Simulation summary

compound	symmetry	case	method	mean atomic volume [Å^3/atom]	observed
CaSnF₆	R3̄, rhombohedral	-	r2SCAN+rVV10	15.0	-
Rb₂Zn₃O₄	C2/c, monoclinic	-	DFT (r2SCAN)	15.4	-
Ca₅Au₃	I4/mcm, tetragonal	-	DFT (r2SCAN)	27.8	volume 27.83 Å³/atom (diffraction)
Mg2ZnS3	Cc	-	HSEsol	21.3	-
Ca₄Fe₉O₁₇	C2, monoclinic	-	DFT (r2SCAN)	11.6	-
ScPt	Pnma, orthorhombic	-	DFT (r2SCAN)	18.5	ScPt (Pm-3m): volume 17.48 Å³/atom (diffraction)
ZnGeAsP	I2₁2₁2₁, orthorhombic	-	DFT (r2SCAN)	21.2	-
MgPd₂	Pnma, orthorhombic	-	DFT (r2SCAN)	15.3	-
rutile-type ZrO₂	P4₂/mnm, tetragonal	-	hybrid DFT (HSE06)	12.8	ZrO2 (P21/c): volume 11.88 Å³/atom (diffraction)
Sr2IrNbO6	P21/c	no spin	DFT (r2SCAN)	12.6	-
pyrochlore Lu2V2O7	Fd-3m	-	hybrid DFT (HSE06)	11.0	-
Sr4MnTi3O12	Im-3m	-	r2SCAN+U	11.7	-
TaW₃	Immm, orthorhombic	-	DFT (r2SCAN)	16.3	-
Bi16O16(BO2F)(SO3)7	P1	no spin	hybrid DFT (HSE06)	14.6	-
Pr₂InTe	Cmcm, orthorhombic	-	r2SCAN+rVV10	32.0	-
Ta₁₈Ga₆BC₅	C2/m, monoclinic	spin polarization neglected	DFT (r2SCAN)	14.7	-
Sm₁₆OsZn₇Sb₃₂	I4̄2m, tetragonal	-	r2SCAN+rVV10	26.6	-
Zn₂TiO₄	Pnma, orthorhombic	-	DFT (r2SCAN)	13.6	Zn2TiO4 (P4322): volume 10.81 Å³/atom (diffraction)
Ga₃SiCN₃	Pmn2₁, orthorhombic	-	r2SCAN+rVV10	11.0	-
La₄Ti₅Si₄O₂₂	C2/m, monoclinic	-	r2SCAN+U	12.2	-
Th₅Tc₃	P6₃/mcm, hexagonal	-	r2SCAN+rVV10	24.8	-
NaBa17Cr12S36	C2	-	hybrid DFT (HSE06)	23.5	-
Cs2CaSe2	Ibam	-	r2SCAN+rVV10	41.0	-
Ti16Ge4BN7	Pm	no spin	DFT (r2SCAN)	12.5	-
RhPt₃Si₈	Pm3̄m, cubic	-	DFT (r2SCAN)	15.7	-
RaMn₂As₂	I4/mmm, tetragonal	-	DFT (r2SCAN)	24.4	-
GdCd2Sn	P4/mmm	-	DFT (r2SCAN)	24.1	-
AuCu3-type YIn3	Pm-3m	-	DFT (r2SCAN)	24.6	volume 24.33 Å³/atom (diffraction)
HfGeTe3	Pnma	-	DFT (r2SCAN)	33.5	-
Ti₂ZnN	P6₃/mmc, hexagonal	-	DFT (LDA)	12.4	-
Pb₇HfSn₈Te₁₆	P1, triclinic	-	r2SCANh	33.0	-
Hf₂CoP	P2₁/m, monoclinic	-	DFT (r2SCAN)	16.0	-